Calculated properties

- GaAlN2 (space group P4/nmm), at 2 GPa: r2SCAN meta-GGA volume per atom 9 Å3/atom
- HfSnS2Se2 (space group Cm): HSE06+D3(BJ) volume per atom 23 Å3/atom
- intermetallic RuPt (space group P4/nmm): PET-OMAD-S (machine-learned potential) volume per atom 14 Å3/atom
- antiperovskite La3AlN (space group Pm-3m): HSE06 hybrid DFT volume per atom 26 Å3/atom
- InGa2Al3As6 (indium gallium aluminum arsenide) (space group P3m1), +3% biaxial strain in the (0001) plane: PBEsol+D3(BJ) volume per atom 24 Å3/atom
- MgHgO2 (magnesium mercury oxide) (space group R-3m), at 4 GPa: HSEsol volume per atom 13 Å3/atom
- Zn2SnSeS3 (space group Cm): M06-SX volume per atom 23 Å3/atom
- CsRbTeF6 (space group P3), -0.5% biaxial strain in the (0001) plane: r2SCAN+SOC volume per atom 19 Å3/atom
- Ni4Sn5Ge3 (space group P-43m), +1.6% uniaxial strain along [001]: HISS volume per atom 18 Å3/atom
- MgZnO2 (magnesium zinc oxide) (space group I41/amd), -0.8% uniaxial strain along [001]: DFT (PBEsol) volume per atom 10 Å3/atom
- antiperovskite Ca3SnO (space group Pm-3m): PET-OMAD-S (machine-learned potential) volume per atom 22 Å3/atom; vs observed: volume = 22.59 Å³/atom (diffraction)
- Tl3InP2Bi2 (space group C2): r2SCAN+rVV10+SOC volume per atom 32 Å3/atom